Crystal & Symmetry & System & Functional & Remark & Result & observed \\
\hline
Sr$_{4}$TeSI$_{2}$ & P2/m, monoclinic & - & r²SCAN & - & electronic density of states near the Fermi level (within about 0.2 eV) 0.459 states/eV per atom & - \\
Rb$_{3}$SeO$_{4}$H & P$\bar{4}$3m, cubic & - & r2SCAN+D4 & without LO-TO splitting & ω$_{max}$(Γ) 852 cm^-1 & - \\
lithium hydrogen selenide & Cc, monoclinic & uniaxial strain ∥ [001]: +1.6%, transverse dimensions constant & HSE & - & calculated electronic band gap 3.9 eV & - \\
B4N2PAs & Pmm2 & - & HSE & doubtful: it includes the strain energy of another functional's geometry & ΔH$_{f}$ -0.1 eV/atom & - \\
GePb3C3Sn & R3m & - & r²SCAN & - & electronic density of states near the Fermi level (within about 0.2 eV) 0.342 states/eV per atom & - \\
CdZnPbO$_{4}$ & Imma, orthorhombic & - & HSE & - & calculated electronic band gap 1.2 eV & - \\
CsAgC$_{2}$ & P4/mmm, tetragonal & - & DD-r2SCANH & - & calculated lowest direct band-gap energy E$_{dir}$ 4.681 eV & - \\
Ir$_{3}$Au & R$\bar{3}$m, rhombohedral & biaxially strained by +2% in the (0001) plane & HSE & without LO-TO splitting & ω$_{max}$(Γ) 200 cm^-1 & - \\
Ni$_{2}$AuSn$_{2}$ & P3m1, trigonal & pressure: 3 GPa & r²SCAN & - & frequency of the lowest Γ-point optical mode (negative values denote imaginary frequencies) 67.55 cm^-1 & - \\
La$_{2}$Pd$_{3}$ & Immm, orthorhombic & - & r²SCAN & without LO-TO splitting & ω$_{max}$(Γ) 188 cm^-1 & - \\
ScTaMo4 & F-43m & - & HSE & without LO-TO splitting & ω$_{max}$(Γ) 350 cm^-1 & - \\
Ti$_{2}$VB$_{6}$ & P6/mmm, hexagonal & - & r²SCAN & - & ΔH$_{f}$ -1.0 eV/atom & - \\
PbSi$_{5}$C$_{6}$ & P31m, trigonal & - & GFN1-xTB (tight binding) & - & m$_{e}$* 0.73 mₑ & - \\
LaAuZnAl$_{2}$ & I$\bar{4}$m2, tetragonal & - & HSE & - & incompressibility 85 GPa & - \\
4H-ZnS & P63mc & +2.4% uniaxial strain along [11-20] & GGA-PBEsol & - & volume 19 Å^3/atom & unstrained ZnS (4-layer polytype, P63mc): volume = 19.81 Å³/atom (diffraction) \\
AuAgCu$_{2}$ & P4/mmm, tetragonal & - & GGA-PBEsol & - & elastic stiffness constant C$_{13}$ 145.7 GPa; elastic stiffness constant C$_{33}$ 168.2 GPa; elastic stiffness constant C$_{44}$ 76.76 GPa; unscreened plasma energy averaged over polarisation directions 7.827 eV; intraband plasma frequency ω$_{p}$ (E ∥ ab) 7.804 eV; intraband plasma energy for polarisation parallel to the c axis 7.875 eV & - \\